First-principles data

GeS, sheet | r2SCAN (remark: without LO-TO splitting) | maximum zone-center phonon frequency (no LO-TO splitting) 363 cm⁻¹
NiRu [R-3m] | r2SCAN | volume per atom 12 Å3/atom
SnHf4O10 [C2/m] | r2SCAN (remark: doubtful: it includes the strain energy of another functional's geometry) | ΔE_f -3.4 eV atom⁻¹
NiTi7Si8 [Pm], +2.4% (001) biaxial strain | PBEsol | volume per atom 15 Å3/atom
AgGdBaTe3 [Cmcm] | PBE+U | ΔE_f -1.5 eV atom⁻¹
ordered Mg0.5Cd0.5CuO2 [P3m1] | PET-OMat-S (machine-learned potential) | volume per atom 13 Å3/atom
KHAs2O6 [P21/c], +2.4% (100) biaxial strain | PET-OMat-S (machine-learned potential) | volume per atom 14 Å3/atom [experimental value: unstrained KHAs2O6 (P21/c): volume 13.29 Å³/atom (293 K, diffraction)]
ordered Hg0.375Zn0.625S [Pm], +2% axial strain in the [010] direction | LDA | a 6.712 Å | unit-cell edge length b 3.933 Å | c 12.68 Å | ρ_calc 5.881 g/cm³ | ⟨d_NN⟩ 2.337 Å | d_min(Hg–first shell) 2.491 Å
LaCoP3 [C2/m] | PBEsol | volume per atom 20 Å3/atom
HfNbN2 [P3m1] | MACE-MPA-0 (machine-learned potential) (remark: doubtful: it relaxed to a cell whose proportions differ from the given one's by over 8%; without LO-TO splitting) | maximum zone-center phonon frequency (no LO-TO splitting) 469 cm⁻¹
HfZr3S8 [P-42m], at 3 GPa | SevenNet-l3i5+D3(BJ) (machine-learned potential) | volume per atom 20 Å3/atom
ordered Zr0.25Ti0.75O2 [C222], +1% axial strain in the [010] direction | GFN1-xTB (tight binding) | computed band-gap energy 1.7 eV
AsSbSeTe2, sheet | HSE06 | computed smallest direct gap 1.146 eV
GaAuLi2 [F-43m] | PBEsol (remark: without LO-TO splitting) | maximum zone-center phonon frequency (no LO-TO splitting) 401 cm⁻¹
HgCs2GeCl6 [Amm2], -0.75% axial strain in the [001] direction | PBEsol | longest Cl bond length in the first coordination shell 2.647 Å | mean transverse normal strain 0.214 %
CuAl2 [P-3m1], +2.4% (0001) biaxial strain | LDA (remark: doubtful) | ⟨v_F⟩ 9.822 10⁵ m/s